Computed values

compound, symmetry, case, experiment, theory, remark, result
Bi2RuAlO6 (bismuth ruthenium aluminum oxide), "P4/mmm, tetragonal", -, -, r2SCAN, doubtful: it includes the strain energy of another functional's geometry, formation enthalpy -1.5 eV/atom
intermetallic Cu3Bi, "Fm-3m, cubic", -, -, PBE+D3(BJ), -, density of states N(E) averaged over approximately EF ± 0.2 eV 0.351 states/eV per atom; Fermi velocity averaged over the Fermi surface 7.963 10⁵ m/s
HfSn3O8 (hafnium tin oxide), "I-42m, tetragonal", external pressure of 10 GPa, -, PBEsol, -, electron effective mass 0.24 mₑ
4H-SiC, "P63mc, hexagonal", "biaxial ε∥ = -1%, (0001) plane", "unstrained SiC (4H, P63mc): band gap = 3.2 eV (300 K)", WC, -, computed energy gap 2.1 eV
CuFeHf2O6 (copper iron hafnium oxide), "R3, rhombohedral", -, -, MACE-MPA-0 (machine-learned potential), -, lowest optical phonon frequency at Γ (imaginary shown as negative) 82.56 cm⁻¹
Ce2ZrO6 (cerium zirconium oxide), "Immm, orthorhombic", -, -, HSE03, -, computed energy gap 3.3 eV
NbRh3, Pm-3m, at 7.5 GPa, -, LDA, -, density of states N(E) averaged over approximately EF ± 0.2 eV 0.531 states/eV per atom; Fermi velocity averaged over the Fermi surface 5.527 10⁵ m/s
Zr3Ga2, P4/mbm, -, volume = 19.94 Å³/atom (diffraction), PBEsol, -, atomic volume 19 A^3/atom
intermetallic MoFe2Al, "Fm-3m, cubic", -, -, SevenNet-l3i5 (machine-learned potential), -, bulk modulus B0 232 GPa
intermetallic MnPtGa, "P63/mmc, hexagonal", "-2.4% biaxial strain in (0001), no Poisson relaxation", -, optB86b-vdW, -, density of states N(E) averaged over approximately EF ± 0.2 eV 0.560 states/eV per atom; spin polarization near the Fermi level -36.52 %; largest local magnetic moment (spin contribution) 3.155 μB; strain energy 24.37 meV atom⁻¹; average of the two in-plane principal stresses (tension taken as positive) -11.76 GPa
La2NP, "R-3m, rhombohedral", -, -, PET-MAD-S 1.6 (machine-learned potential), -, lowest optical phonon frequency at Γ (imaginary shown as negative) 83.50 cm⁻¹
ordered Sc0.8In0.2N, "R-3m, rhombohedral", -, -, LAK, doubtful: it includes the strain energy of another functional's geometry, formation enthalpy -1.7 eV/atom
CsTe2O6, "R-3m, rhombohedral", -, "volume = 15.51 Å³/atom (110 K, diffraction)", PBEsol, -, atomic volume 16 A^3/atom
Hf3Ta2Nb2N7, R3m, -, -, PBE, -, density of states N(E) averaged over approximately EF ± 0.4 eV 0.377 states/eV per atom
WSeS, "P-6m2, hexagonal", "biaxial ε∥ = +2.4%, (0001) plane", -, LDA, -, hole eff. mass (directional harmonic avg.) 0.636 mₑ
In5P3Bi2, "I-4m2, tetragonal", same cell size and shape as In5P3Sb2, -, PBEsol, -, bulk modulus B0 60 GPa
intermetallic La2CoNi7Zn2, "P-6m2, hexagonal", "biaxial ε∥ = +2%, (0001) plane", -, PBEsol, -, density of states N(E) averaged over approximately EF ± 0.4 eV 0.908 states/eV per atom; spin polarization near the Fermi level -30.25 %; largest local magnetic moment (spin contribution) 1.128 μB; strain energy 7.753 meV atom⁻¹; average of the two in-plane principal stresses (tension taken as positive) 4.249 GPa
Ge3Si, P3m1, +6.75% shear strain between [0001] and [11-20], -, Tersoff (force field), -, strain energy 16.03 meV atom⁻¹; shear stress τ 3.402 GPa
rock-salt PbSe, -, -, "volume = 28.67 Å³/atom (298 K, diffraction)", PET-OMAD-S (machine-learned potential), -, atomic volume 28 A^3/atom
SnGeSi8, R3m, -, -, PBE, -, formation enthalpy 0.1 eV/atom
intermetallic Fe2Co3Pt, "Cmmm, orthorhombic", [001] axis strained uniaxially by -2%, -, PBEsol, -, distance from platinum to the furthest atom in its first coordination sphere 2.878 Å; average lateral strain 0.777 %
NaAgTe (sodium silver telluride), "P4/nmm, tetragonal", -, -, r2SCAN, -, formation enthalpy -0.7 eV/atom
PbGe2 (lead germanide), "P3m1, trigonal", same cell size and shape as SnGe2, -, PBEsol, -, average nearest-neighbor distance 2.523 Å; average of the 4 shortest interatomic distances from the Pb site 2.757 Å
Ta5C2N3, "R-3m, rhombohedral", external pressure of 8 GPa, -, PET-OMat-S (machine-learned potential), -, atomic volume 11 A^3/atom
Sr3CrN3, P63/m, +3% uniaxial strain along [0001], -, LDA, -, density of states N(E) averaged over approximately EF ± 0.4 eV 0.316 states/eV per atom
Cu2O (copper oxide), "Pn-3m, cubic", "under uniaxial strain of +4.5% in the [110] direction, other dimensions fixed", "unstrained Cu2O (cuprite, Pn-3m): highest zone-centre phonon = 605 cm⁻¹ (single crystal, infrared reflectance with Kramers-Kronig transformation)", PBE, without LO-TO splitting, ω_max(Γ) 567 cm⁻¹
LiV2O5, Pmmn, -, -, r2SCAN, -, mass density 3.412 g cm⁻³; average nearest-neighbor distance 1.777 Å; unit cell dimension a 3.571 Å; cell parameter along the b axis 11.26 Å; unit-cell edge length c 4.570 Å; average of the 8 shortest interatomic distances from the Li site 2.423 Å
AuNaClI, "Pmm2, orthorhombic", -, -, SevenNet-0+D3(BJ) (machine-learned potential), doubtful: it relaxed to a cell whose proportions differ from the given one's by over 8%, atomic volume 26 A^3/atom
graphite (C), "P63/mmc, hexagonal", "biaxial ε∥ = +3%, (0001) plane", "unstrained C (hexagonal graphite, P63/mmc): highest zone-centre phonon = 1588 cm⁻¹ (298 K, E1u mode, infrared-active, infrared reflectance)", vdW-DF, without LO-TO splitting, ω_max(Γ) 1335 cm⁻¹
VHf3CN3, "Amm2, orthorhombic", -, -, MACE-MPA-0 (machine-learned potential), without LO-TO splitting, ω_max(Γ) 575 cm⁻¹
ideal β-cristobalite GeO2, -, -, GeO2 (phase not stated): formation enthalpy = -580 kJ/mol (298 K), SevenNet-0 (machine-learned potential), -, formation enthalpy -1.5 eV/atom
MoTiCN, "R3m, rhombohedral", -, -, PET-MAD-S 1.6 (machine-learned potential), -, elastic modulus C44 165.3 GPa; νH 0.301; polycrystalline longitudinal sound velocity 7.975 km s⁻¹; polycrystalline shear wave velocity 4.258 km s⁻¹; Debye temperature ΘD from the average sound velocity 656.9 K